First-principles data

DFT-PBEsol gives ordered GaTe0.5Se0.5 (R3m) a calculated smallest direct gap of 0.223 eV. Experiment gives GaTe0.5Se0.5 (alloy, monoclinic, C2/m) a band gap of 1.8 eV (nanostructure, photoluminescence).